- GaF3 (R-3c): GGA-PBE cell volume per atom 12.5 Å³/atom [experiment: volume 11.77 Å³/atom (293 K, diffraction)]
- ordered Mg0.5Cd0.5S (R3m): GGA-PBE lattice constant a 4.112 angstrom, c 20.10 angstrom, mass density 3.399 g/cm^3, mean nearest-neighbour distance 2.490 angstrom
- HfZrSi2O8 (I-4m2): GGA-PBE bulk modulus K 209 GPa
- CdI2-type HfSe2: PBE+D3(BJ) elastic stiffness c33 45.87 GPa, elastic stiffness c44 14.29 GPa, Hill-averaged Poisson ratio 0.203